Calculated properties

When NbLiO3 (P-1, #2) is calculated with PBEsol, the E_form is -2.6 eV atom⁻¹. When NbLiO3 (rhombohedral, R3c) is measured, the formation enthalpy is -1342 kJ/mol (powder, 298 K, oxide melt solution calorimetry with thermochemical cycle).

We ran r2SCAN on Na2YBiSe4 (P2/m) and found that its E_form is -1.4 eV atom⁻¹.

We ran r2SCAN+D4 on K3TeO3F3 (R3, #146) and found that its E_form is -2.2 eV atom⁻¹.

We ran r2SCAN+rVV10 on Cu2Sr3BaO4Se2 (I4mm, #107) and found that its E_form is -2.1 eV atom⁻¹.

We ran r2SCAN on AlCuRu2 (Pmmm, #47) and found that its E_form is -0.1 eV atom⁻¹.

We ran mBEEF on FeCoNi (I4mm) and found that its E_form is -0.1 eV atom⁻¹.

We ran r2SCAN on AlIn3P3Sb (Cm, #8) and found that its E_form is -0.4 eV atom⁻¹.

We ran PET-OMAD-S (machine-learned potential) on Mo3TiC2Sn2 (P3m1, #156) and found that its E_form is -0.3 eV atom⁻¹.

We ran LDA on Cd2Pb2P3Sb (C2) and found that its E_form is 0.1 eV atom⁻¹.

We ran PET-OMAD-S (machine-learned potential) on CuIrZr (Cmcm, #63) and found that its E_form is -0.6 eV atom⁻¹.

We ran MACE-MPA-0 (machine-learned potential) on L10 RhMn (P4/mmm, #123) and found that its E_form is -0.2 eV atom⁻¹.

We ran PBEsol on NaPbIrH6 (P3m1) and found that its E_form is -0.2 eV atom⁻¹.